Ba6Lu4O10(O2)3 (P-1) by r2SCAN meta-GGA -> calculated Eg (direct) 0.20 eV
BTe (No. 147) by r²SCAN+rVV10 -> calculated Eg (direct) 2.56 eV
MoP₂ (No. 194), spin polarization neglected by r²SCAN+rVV10 -> calculated Eg (direct) 0.37 eV
FeF₃ (No. 140) by r²SCAN+U -> calculated Eg (direct) 4.26 eV
Ga₄Sb₂O₉ (No. 55) by HSE06 hybrid DFT -> calculated Eg (direct) 4.12 eV
LaCu₂InO₅ (No. 140) by r2SCAN meta-GGA -> calculated Eg (direct) 0.68 eV
K₂TiO₃ (No. 63) by HSE06 hybrid DFT -> calculated Eg (direct) 5.18 eV
CaRu₂O₆ (No. 162) by HSE06 hybrid DFT -> calculated Eg (direct) 2.52 eV
KFeS2 (C2/c) by HSE06 hybrid DFT -> calculated Eg (direct) 2.63 eV
CuNiMoO₅ (No. 15) by HSE06 hybrid DFT -> calculated Eg (direct) 3.01 eV, calculated band gap with SOC 2.72 eV
CaYCuO₃ (No. 11) by r2SCAN meta-GGA -> calculated Eg (direct) 3.12 eV
MgScAlO₄ (No. 160) by HSE06 hybrid DFT -> calculated Eg (direct) 6.11 eV
BN (No. 216) by HSE06 hybrid DFT -> calculated Eg (direct) 10.59 eV [expt.: BN (hexagonal (layered), P63/mmc): smallest direct gap 6.42 eV (film, 300 K, photocurrent excitation spectroscopy)]
LiAlW2N4 (Pnnm) by HSE06 hybrid DFT -> calculated Eg (direct) 2.33 eV
SrPb(SeO₄)₂ (No. 82) by HSE06 hybrid DFT -> calculated Eg (direct) 5.35 eV
gamma-Ge₃N₄ (No. 227) by HSE06 hybrid DFT -> calculated Eg (direct) 3.49 eV